With HSE06, we obtain for c-sodium thiophosphate a calculated minimum direct band gap of 3.39 eV and a calculated band-gap energy (incl. SOC) of 3.38 eV. As measured, Na3PS4 (P-421c) has a band gap of 4.05 eV (powder, UV-vis diffuse reflectance).

With HSE06, we obtain for orthorhombic GaPoCl (Pnnm, no. 58) a calculated minimum direct band gap of 2.21 eV, a calculated band-gap energy (incl. SOC) of 1.51 eV and a calculated minimum vertical band gap in the presence of SOC of 1.51 eV.